First-principles data

* MgSiSb2 (Pna2_1), (010) surface plane, 9.0 Å film: PBE+D3(BJ) E_vac − E_CBM 4.0 eV
* α-lithium metaaluminate (R-3m), (11-20) surface plane, 4.2 Å film: PBEsol E_vac − E_CBM 2.8 eV
* yttrium(III) oxide (Y2O3) (R-3c), (0001) surface plane, 5.1 Å film: HSE06@PBE E_vac − E_CBM 1.1 eV; vs expt.: Y2O3 (Ia-3): electron affinity 1.84 eV
* ordered Cd0.5Zn0.5Te (P3m1), (11-20) surface plane, 8.8 Å film: PBEsol E_vac − E_CBM 3.6 eV
* rock-salt SnSe (Fm-3m), (001) surface, 14.9 Å film: PBEsol E_vac − E_CBM 4.0 eV; vs expt.: SnSe (orthorhombic (GeS-type, Pnma)): electron affinity 4.03 eV ((100) face, photoemission plus optical absorption)
* rock-salt caesium iodide, (110) surface plane, 8.3 Å film: PBE E_vac − E_CBM 1.8 eV; vs expt.: CsI (Pm-3m): electron affinity 0.1 eV
* GeCr2SiTe6 (R3), sheet, 2 layers: HSEsol E_vac − E_CBM 4.3 eV
* ordered Sn0.25Si0.25Ge0.5 (R3m), (11-20) surface plane, 8.3 Å film, hydrogen-capped: PBE E_vac − E_CBM 3.6 eV